Calculated properties

Formula	Space group	Case	Theory	Remark	Result	experiment
wurtzite magnesium telluride	P6<sub>3</sub>mc	-	hybrid DFT (HSE06)	-	calculated smallest direct gap 3.132 eV	band gap = 3.49 eV (β, wurtzite, direct)
lithium hydride	Fm-3m	(001) in-plane biaxial strain of -1%	GW (G₀W₀@PBE)	-	calculated smallest direct gap 4.768 eV	-
cubic PbTiO3	Pm-3m	-	PBEsol0	-	calculated smallest direct gap 3.413 eV	-
AgMg2GaSe4	Pmn21	+2.4% biaxial strain in the (010) plane	optB86b-vdW	-	calculated smallest direct gap 1.297 eV	-
GeSb2Se4	-	sheet, +1% uniaxial strain in its plane, at right angles to a shortest lattice vector	DFT-PBE	doubtful: the gap is so narrow that the bands may be crossed or inverted	calculated smallest direct gap 0.378 eV	-
ordered Zn<sub>0.25</sub>Cd<sub>0.75</sub>S	P-43m	-	hybrid DFT (HSE06)	-	calculated smallest direct gap 2.290 eV	-
ZrCdO<sub>2</sub>Br<sub>2</sub>	P4mm	external pressure of 2 GPa	DFT (LDA)	-	calculated smallest direct gap 1.206 eV	-
LiNO3	R-3c	+2.25% uniaxial strain along [11-20]	HSE06@PBE	-	calculated smallest direct gap 5.540 eV	-
NiAs-type manganese(II) selenide	-	(0001) in-plane biaxial strain of +1%	PBE0	-	calculated smallest direct gap 3.134 eV; largest spin moment on one atom 4.417 μB	MnSe (F-43m): band gap = 3.4 eV (film)
ordered In<sub>0.5</sub>Ga<sub>0.5</sub>Te	-	sheet	HSEsol	-	calculated smallest direct gap 2.038 eV	-
ordered Ge<sub>0.25</sub>Si<sub>0.75</sub>	R3m	-	HSE03	-	calculated smallest direct gap 1.554 eV	-
Al<sub>2</sub>ScBiO<sub>6</sub>	P2<sub>1</sub>/c	lattice fixed to that of LuScAl<sub>2</sub>O<sub>6</sub>	DFT-PBEsol	-	calculated smallest direct gap 1.983 eV	-